Simulation summary

PET-OMat-S (machine-learned potential) run on wurtzite indium monoantimonide (remark: without LO-TO splitting) finished: top zone-centre optical mode = 163 1/cm; vs measured: InSb (zincblende, F-43m): highest zone-centre phonon = 179.6 cm⁻¹ (300 K, polarized micro-Raman)
LDA run on SnGeTe2 (R-3m), +3.6% biaxial strain in the (0001) plane, other dimensions held (remark: without LO-TO splitting) finished: top zone-centre optical mode = 135 1/cm